Computed values

Formula	Symmetry	Case	expt.	Functional	Work function [eV]
Pt2Mo-type VNi2	Immm	(001) surface, 15.0 Å film	-	r²SCAN	4.93
bcc In (001) surface	-	11.2 Å thick	In (I4/mmm): work function 4.12 eV	PBEsol	3.92